Calculated properties

crystal, space group, system, theory, result, lab value
Ca2TiSnO6, "Amm2, No. 38", -, GGA-PBEsol, density 4.567 g/cm³; mean distance to the nearest neighbour 1.997 Å; lattice constant a 7.814 Å; lattice constant b 5.564 Å; lattice constant c 5.732 Å; mean distance from the Ca site to its 12 nearest neighbours 2.819 Å, -
KYMn2O6, P-6m2, -, GGA-PBE, density 4.639 g/cm³; mean distance to the nearest neighbour 2.058 Å; lattice constant a 5.338 Å; lattice constant c 4.843 Å; mean distance from the K site to its 12 nearest neighbours 2.794 Å, -
HTaO3, R-3, -, GGA-PBEsol, density 6.745 g/cm³; mean distance to the nearest neighbour 1.620 Å; lattice constant a 4.931 Å; lattice constant c 16.13 Å; mean distance from the H site to its 6 nearest neighbours 2.026 Å, -
In5AlAs6, "Immm, No. 71", -, GGA-PBE, density 5.923 g/cm³; mean distance to the nearest neighbour 2.869 Å; lattice constant a 4.077 Å; lattice constant b 8.190 Å; lattice constant c 17.64 Å; mean distance from the As site to its first shell of neighbours 3.228 Å, -
Na2VNO6, "R32, No. 155", -, GGA-PBEsol, density 2.506 g/cm³; mean distance to the nearest neighbour 1.627 Å; lattice constant a 5.430 Å; lattice constant c 16.11 Å; mean distance from the V site to its 3 nearest neighbours 1.654 Å, -
hcp Cu, -, -, GGA-PBE, density 8.787 g/cm³; mean distance to the nearest neighbour 2.570 Å; lattice constant a 2.571 Å; lattice constant c 4.195 Å; mean distance from the Cu site to its 12 nearest neighbours 2.570 Å, "Cu (Fm-3m): density = 8900 kg/m³, or 8.9 g/cm³ (300 K)"
HgMn5Se2Te4, "P3m1, No. 156", -, GGA-PBEsol, density 5.427 g/cm³; mean distance to the nearest neighbour 2.614 Å; lattice constant a 4.357 Å; lattice constant c 21.29 Å; mean distance from the Mn site to its 4 nearest neighbours 2.659 Å, -
TiPtTe4, P2/m, -, PBE+D3(BJ), density 8.192 g/cm³; mean distance to the nearest neighbour 2.723 Å; lattice constant a 5.813 Å; lattice constant b 3.914 Å; lattice constant c 6.711 Å; β of the conventional cell 90.47 °, -
As2P5I3, "Cm, No. 8", -, PBE+D3(BJ), density 4.383 g/cm³; mean distance to the nearest neighbour 2.491 Å; lattice constant a 14.80 Å; lattice constant b 3.418 Å; lattice constant c 11.01 Å; β of the conventional cell 111.1 °, -
Na3Bi2, "C2/c, No. 15", -, GGA-PBEsol, density 5.422 g/cm³; mean distance to the nearest neighbour 3.180 Å; lattice constant a 8.468 Å; lattice constant b 8.814 Å; lattice constant c 8.209 Å; β of the conventional cell 103.2 °, -
KInTe2, "I4/mcm, No. 140", -, GGA-PBE, density 4.730 g/cm³; mean distance to the nearest neighbour 3.067 Å; lattice constant a 8.796 Å; lattice constant c 7.426 Å; mean distance from the K site to its 10 nearest neighbours 3.737 Å, "a = 8.598, c = 7.312 Å (296 K, diffraction)"
Sn3Si, "R3m, No. 160", -, GGA-PBE, density 4.945 g/cm³; mean distance to the nearest neighbour 2.694 Å; lattice constant a 4.493 Å; lattice constant c 22.14 Å; mean distance from the Sn site to its 4 nearest neighbours 2.782 Å, -
CoAlCu2, P4mm, -, GGA-PBEsol, density 7.689 g/cm³; mean distance to the nearest neighbour 2.425 Å; lattice constant a 2.903 Å; lattice constant c 5.457 Å; mean distance from the Al site to its 12 nearest neighbours 2.587 Å, -
Cu2AuCl3, "P-3m1, No. 164", -, GGA-PBEsol, density 6.967 g/cm³; mean distance to the nearest neighbour 2.503 Å; lattice constant a 3.396 Å; lattice constant c 10.27 Å; mean distance from the Cu site to its 6 nearest neighbours 2.467 Å, -
In, "I4/mmm, No. 139", -, GGA-PBE, density 6.940 g/cm³, density = 7.36 g/cm³ (273 K)
Ti3GeO8, Cmmm, -, GGA-PBE, density 4.552 g/cm³; mean distance to the nearest neighbour 1.940 Å; lattice constant a 6.508 Å; lattice constant b 6.518 Å; lattice constant c 5.921 Å; mean distance from the Ti site to its 6 nearest neighbours 1.973 Å, -
SiGe11, "P3m1, No. 156", -, GGA-PBE, density 4.848 g/cm³; mean distance to the nearest neighbour 2.476 Å; lattice constant a 4.044 Å; lattice constant c 20.00 Å; mean distance from the Si site to its 4 nearest neighbours 2.459 Å, -
ZrO2, C2/m, -, r²SCAN, density 4.584 g/cm³; mean distance to the nearest neighbour 2.008 Å; lattice constant a 13.27 Å; lattice constant b 3.987 Å; lattice constant c 7.063 Å; β of the conventional cell 107.2 °, ZrO2 (phase not stated): density = 6.1 g/cm³ (structural zirconia ceramic)
YAlB2N4, "Pm, No. 6", -, GGA-PBE, density 3.792 g/cm³; mean distance to the nearest neighbour 1.626 Å; lattice constant a 4.828 Å; lattice constant b 2.821 Å; lattice constant c 6.226 Å; β of the conventional cell 92.10 °, -
Y2VCrO6, "P4/mmm, No. 123", -, GGA-PBE, density 5.576 g/cm³; mean distance to the nearest neighbour 2.060 Å; lattice constant a 3.810 Å; lattice constant c 7.731 Å; mean distance from the Y site to its 12 nearest neighbours 2.707 Å, -
WZrGe2, "P4/mmm, No. 123", at 5 GPa, r²SCAN, density 10.65 g/cm³; mean distance to the nearest neighbour 2.716 Å; mean distance from the W site to its 4 nearest neighbours 2.654 Å, -
ScIn2AlN4, "P3m1, No. 156", -, GGA-PBEsol, density 5.342 g/cm³; mean distance to the nearest neighbour 2.036 Å; lattice constant a 3.427 Å; lattice constant c 10.93 Å; mean distance from the Al site to its 4 nearest neighbours 2.000 Å, -
Ga3AlPBi3, "Cm, No. 8", -, GGA-PBE, density 6.213 g/cm³; mean distance to the nearest neighbour 2.588 Å; lattice constant a 14.53 Å; lattice constant b 4.390 Å; lattice constant c 7.611 Å; β of the conventional cell 100.0 °, -
hexagonal ZrP, P63/mmc, -, GGA-PBEsol, density 5.608 g/cm³; mean distance to the nearest neighbour 2.594 Å; lattice constant a 3.659 Å; lattice constant c 12.48 Å; mean distance from the Zr site to its 6 nearest neighbours 2.628 Å, "density = 5.57 g/cm³ (β, X-ray), a = 3.684, c = 12.554 Å (powder X-ray diffraction)"
Pb3GeS2Te2, "P4/mmm, No. 123", -, GGA-PBE, density 7.059 g/cm³; mean distance to the nearest neighbour 3.023 Å; lattice constant a 4.361 Å; lattice constant c 12.54 Å; mean distance from the Ge site to its 4 nearest neighbours 3.010 Å, -
SnSSe, "P6_3mc, No. 186", -, PBE+D3(BJ), density 5.555 g/cm³; mean distance to the nearest neighbour 2.709 Å; lattice constant a 3.718 Å; lattice constant c 11.47 Å; mean distance from the Sn site to its 6 nearest neighbours 2.723 Å, -
Rb4HgP2, "R-3m, No. 166", -, GGA-PBEsol, density 3.686 g/cm³; mean distance to the nearest neighbour 2.974 Å; lattice constant a 5.857 Å; lattice constant c 27.50 Å; mean distance from the Rb site to its first shell of neighbours 3.749 Å, -
GeSc2Se2Te2, "Imm2, No. 44", -, GGA-PBE, density 5.109 g/cm³; mean distance to the nearest neighbour 2.724 Å; lattice constant a 5.701 Å; lattice constant b 5.782 Å; lattice constant c 11.35 Å; mean distance from the Sc site to its first shell of neighbours 2.823 Å, -
BeZrCTe, "R3m, No. 160", -, rev-vdW-DF2, density 5.954 g/cm³; mean distance to the nearest neighbour 2.101 Å; lattice constant a 3.380 Å; lattice constant c 20.28 Å; mean distance from the Zr site to its first shell of neighbours 2.022 Å, -
spinel LiV2O4, -, started as Imma, GGA-PBE, density 4.063 g/cm³; mean distance to the nearest neighbour 1.951 Å; lattice constant a 8.267 Å; shortest distance from V to another atom 1.986 Å, "a = 8.24 Å (cubic spinel, diffraction)"
AgAs3, Pm-3m, -, GGA-PBE, density 7.097 g/cm³; mean distance to the nearest neighbour 3.019 Å; lattice constant a 4.269 Å; mean distance from the As site to its 12 nearest neighbours 3.019 Å, -
PbMgTa2N4, "I-4m2, No. 119", -, GGA-PBE, density 11.16 g/cm³; mean distance to the nearest neighbour 2.251 Å; lattice constant a 4.558 Å; lattice constant c 9.300 Å; mean distance from the Pb site to its 6 nearest neighbours 2.335 Å, -